First-principles data

We ran HSE on AgBaSeF [P4/nmm, #129] (under uniaxial strain of +2% in the [100] direction) and found that its computed smallest direct gap is 2.175 eV, its strain energy per atom is 1.945 meV atom⁻¹ and its longitudinal stress in uniaxial tension (+) or compression (−) is 1.374 GPa.
When BiBaK [F-43m, #216] is calculated with r2SCAN-L (remark: doubtful), the hole effective mass m_h* harmonically averaged over directions is 1.164 m_0.
We ran TM on Sn5Si2C [P3m1, #156] (under 8 GPa pressure) and found that its average volume per atom is 22.9 Å^3/atom.
When face-centered tetragonal In (under biaxial strain of +3% in the (100) plane, other dimensions fixed) is calculated with rev-vdW-DF2, the N(E) within ~0.2 eV of E_F is 0.475 states/eV per atom, the average v_F is 14.05 10⁵ m/s, the directionally averaged bare plasma frequency is 9.629 eV, the bulk resistivity × MFP, directional mean is 7.844 10⁻¹⁶ Ω m² and the mean in-plane stress σ_∥ (positive = tensile) is 2.097 GPa. In the lab, unstrained In (I4/mmm) shows a plasma energy of 10.9 eV (unrestricted Drude plus two-Lorentz fit).